Simulation summary

crystal; symmetry; case; method; remark; result; measured
CuIn2SbS2; I-4m2, #119; -; PBE+D3(BJ); without LO-TO splitting; maximum zone-center phonon frequency (no LO-TO splitting) 283 cm⁻¹; -
In5NP3As; P1, #1; ordered variant in P1; PBE+D3(BJ); -; ΔE vs. Cm order -0.570 meV atom⁻¹; -
half-Heusler TiPtGe; F-43m; -; PBE; -; cell volume per atom 18.0 A^3/atom; -
HfZr5C3N3; Cm, #8; -; WC; -; calculated electronic band gap 0.00 eV; -
ZrN; P63/mmc; -; PBEsol; -; "ρ_calc 7.128 g/cm³; average nearest-neighbor distance ⟨d_NN⟩ 2.310 Å; a-axis length 3.168 Å; c 5.641 Å; average of the 6 shortest interatomic distances from the Zr site 2.310 Å"; ZrN (Fm-3m): density = 7290 kg/m³ (theoretical pore-free density)
cadmium lead selenide CdPbSe2; R-3m, #166; -; PBE; -; effective mass of electrons 0.20 mₑ; -
cesium rubidium magnesium fluoride CsRbMg2F6; P-6m2, #187; -; PBE; -; formation energy per atom -3.21 eV atom⁻¹; -
GeNbO4; R-3m, #166; -; LDA (VWN); -; electronic density of states near the Fermi level (within about 0.2 eV) 0.265 states/eV per atom; -
cadmium zinc oxide CdZn2O3; Cm, #8; uniaxially strained by +0.75% along [100]; HSE06@PBE; -; calculated min. direct gap 1.750 eV; -
ordered ZnS0.75Se0.25; P3m1, #156; uniaxially strained by -1% along [0001]; PBE; -; harmonic average of the effective mass of holes over crystal directions 0.389 mₑ; -
L10 PtMn; -; [100]–[001] shear strain: +4.5%; PBEsol; -; "electronic density of states near the Fermi level (within about 0.4 eV) 0.527 states/eV per atom; largest on-site spin moment 3.544 μB"; unstrained PtMn (P4/mmm): ordered moment = 4.3 μB (powder, for Mn, 295 K, neutron diffraction)
orthorhombic tridymite (silica); C222_1, #20; uniaxially strained by +2.4% along [100]; PBE+D2; -; calculated electronic band gap 5.41 eV; unstrained SiO2 (hexagonal, P3121): band gap = 8.9 eV (direct)
Mg2Zn3O5; R3m; -3% uniaxial strain along [0001]; PBEsol; -; harmonic average of the effective mass of holes over crystal directions 0.824 mₑ; -
BaPbTi2O6; Amm2; -; PBE+U; doubtful; harmonic average of the effective mass of holes over crystal directions 1.352 mₑ; -
MnNiC2O6; R-3, #148; -; PET-OMat-S (machine-learned potential); -; lowest optical phonon frequency at Γ (imaginary shown as negative) 174.6 cm⁻¹; -
gadolinium lead vanadium oxide Gd3PbVO8; Cmcm, #63; -; PBE+U; -; cell volume per atom 15.1 A^3/atom; -
CsCl-type nickel monoaluminide; -; -; PBE; -; "ρ_calc 5.882 g/cm³; average nearest-neighbor distance ⟨d_NN⟩ 2.504 Å; a-axis length 2.892 Å; average of the 8 shortest interatomic distances from the Ni site 2.504 Å"; density = 5.91 g/cm³ (CsCl type (B2), theoretical density), a = 2.882 Å (B2)
gallium aluminum arsenide GaAl2As3; P3m1, #156; -1.2% (0001) biaxial strain; GFN1-xTB (tight binding); -; cell volume per atom 22.1 A^3/atom; -
MnFe2Co4Ni5 intermetallic; Pmm2, #25; -; PBE; -; total magnetic moment per atom 1.48 μ_B/atom; -
sodium iron titanium oxide Na3Fe3TiO8; P2/m, #10; -; PBE+U; -; total magnetic moment per atom 0.33 μ_B/atom; -
HfO2 (hafnium oxide); Pca2_1, #29; -; PBE; -; formation energy per atom -3.43 eV atom⁻¹; HfO2 (phase not stated): formation enthalpy = -1113 kJ/mol (298 K)
calcium aluminum hafnium oxide CaAl2HfO6; R32, #155; -; r2SCAN+rVV10; -; effective mass of electrons 0.82 mₑ; -
RuCo2Ag intermetallic; P3m1, #156; -; revPBE; doubtful: it includes the strain energy of another functional's geometry; formation energy per atom 0.30 eV atom⁻¹; -
BiSbSe3; R3m, #160; -; PET-OMAD-S+D3(BJ) (machine-learned potential); -; cell volume per atom 25.7 A^3/atom; -